compound  space group  case  theory  theoretical band gap [eV]  measured
MgZnAl₄O₈  F4̄3m  same cell size and shape as MgZnGa₄O₈  PBE  3.5  -
molybdenum sulfide selenide  C2/m  -  r2SCAN+rVV10  1.0  MoSeS (P3m1): optical gap = 1.78 eV (film, 1 layer, 0 K, photoluminescence of the neutral exciton)
Al2SeS  P-6m2  -1.2% biaxial strain in the (0001) plane  r2SCAN+D3(BJ)  1.7  -
PdAu  R3̄m  under biaxial strain of +2.4% in the (101̄0) plane  PBEsol  0.0  -
Sn₂TeS₂Se  -  nanosheet  MS2  0.0  -
Cs₂Pb₂Cl₃Br₃  Cm  -  HSE06  2.3  CsPbBr1.5Cl1.5 (alloy, Pnma): band gap = 2.6 eV (diffuse reflectance)
BaCaHf₂O₆  Amm2  same cell size and shape as BaCaTi₂O₆  PBEsol  4.0  -
HfTiS₂Se₂  -  nanosheet, uniaxial Δa/a0 = +2.4% at fixed transverse dimensions, with a the shortest lattice vector  r²SCAN  0.5  -
Au₃Ga  Pm3̄m  -  WC  0.0  -
manganese chromite  F4̄3m  under biaxial strain of +1% in the (001) plane  PBEsol  0.6  unstrained MnCr2O4 (Fd-3m): band gap = 2.5 eV (single crystal, 10 K, optical conductivity onset from reflectivity)
α-silicon nitride  P31c  under uniaxial strain of -1% in the [0001] direction  HSE06@PBE  6.0  unstrained Si3N4 (P31c): optical gap = 5.6 eV (powder, diffuse reflectance edge)
Hf₃Si₃N₈  R3  -  GLLB-SC  4.9  -
GeBi₃SbS₇  P3m1  under biaxial strain of -3% in the (0001) plane  HSE06@PBE  1.0  -
sodium lanthanum titanate  P4/mmm  -  r2SCAN0  4.5  -
zincblende aluminum phosphide  F4̄3m  under biaxial strain of +2.4% in the (110) plane  GW (G₀W₀@PBE)  2.2  unstrained AlP (F-43m): band gap = 2.45 eV (300 K, indirect absorption edge)
Ga2Al2P3As  Cm  +1.5% uniaxial strain along [001], other dimensions held  TASK  2.1  -
AgNbP₂  R3̄m  -  PBEsol  0.0  -
In4Se3S  R3m  -  HSE06  0.7  -
K₃NaS₂O₈  P3̄m1  under biaxial strain of -1.2% in the (101̄0) plane  LDA  5.4  -
WMoS₄  Pm  under biaxial strain of +2.25% in the (001) plane  GW (G₀W₀@PBEsol)  1.1  unstrained WMoS4 (alloy, P63/mmc): band gap = 1.4 eV (photoluminescence at ambient conditions)
SrGaAl2Si  P-3m1  -1% uniaxial strain along [1-100]  r2SCAN+SOC  0.0  -
NaCl-type lithium hydride  -  uniaxially strained by +1.6% along [111], zero transverse strain  GW (G₀W₀@LDA)  4.6  -
HfSi₂O₆  C222  -  HSE06@PBE  6.7  -
GeSiO₄  Ima2  pressurized to 3 GPa  PBE  4.0  -
LaBiTi2O6  P4/mmm  -  PBEsol  0.0  -
SiGe  P2₁/m  under biaxial strain of -2.4% in the (001) plane  B3LYP  1.4  Si0.5Ge0.5 (alloy, amorphous): optical gap = 1.45 eV (film, hydrogenated a-Si,Ge:H, about 50 at.% Ge, glow discharge, Tauc plot)
InGaS₂  P6̄m2  same cell size and shape as InGaSe₂  HSE06@PBE  1.2  -
Sr₂ZrHfO₆  Pmm2  -  HSE06@PBE  5.3  -
ScPb2TaO6  Amm2  +4.5% biaxial strain in the (100) plane  HSEsol  3.7  -
GeBi₄Te₇  P3̄m1  -  PBE0  1.3  band gap = 0.21 eV (electrical resistivity)
Ba₃HfSn₂O₉  P4/mmm  -  HSE06@PBE  3.1  -
cubic potassium tantalate  -  under biaxial strain of +0.8% in the (111) plane  PBE  2.1  unstrained KTaO3 (perovskite, Pm-3m): band gap = 3.6 eV